{"compound": "rhombohedral ordered In0.5Al0.5As0.5Sb0.5", "space_group": "R3m", "method": "HSE06", "computed max. energy gap near EF [eV]": 0.728, "computed E_LUMO − E_HOMO [eV]": 0.728}
{"compound": "orthorhombic In2MoSbO8", "space_group": "Cmmm", "system": "neutral O vacancy (next to 2 In and 1 Sb), 24-atom cell, chemical potentials of the pure elements", "method": "PBEsol", "remark": "not the ground state", "formation energy E_f [eV]": 2.89}
{"compound": "monoclinic barium copper gold phosphide Ba2CuAu3P8", "space_group": "C2", "method": "MACE-MPA-0 (machine-learned potential)", "volume per atom [A^3/atom]": 23.1}
{"compound": "cubic perovskite BaRuO3", "space_group": "Pm-3m", "method": "r2SCAN", "volumetric mass density [g/cm³]": 7.293, "nearest-neighbor distance averaged over all atoms [Å]": 2.179, "unit-cell parameter a [Å]": 4.025, "mean interatomic distance between barium and its 5 nearest neighbouring atoms [Å]": 2.846, "observed": "a = 4.006 Å (powder X-ray diffraction)"}
{"compound": "cubic potassium manganese chloride K4MnCl6", "space_group": "Im-3m", "system": "S substituting for Cl, 1 in every 18 substituted", "method": "r²SCAN+rVV10", "energy of substitution [eV]": 2.51}
{"compound": "rhombohedral calcium lanthanum phosphide CaLa2P", "space_group": "R-3m", "system": "(11-20) surface, 6.0 Å thick", "method": "r2SCAN", "work function [eV]": 2.68}
{"compound": "monoclinic BiSb3V4O16", "space_group": "P2", "method": "PBEsol", "remark": "doubtful: the cell and its end members may not have kept one structure", "ΔE_mix vs. Pbcn BiVO4 and Pbcn SbVO4 [meV/atom]": 0.950}
{"compound": "orthorhombic yttrium aluminum carbide YAlC", "space_group": "Cmcm", "system": "(110) surface, 6.5 Å thick", "method": "HISS", "computed energy band gap [eV]": 0.00}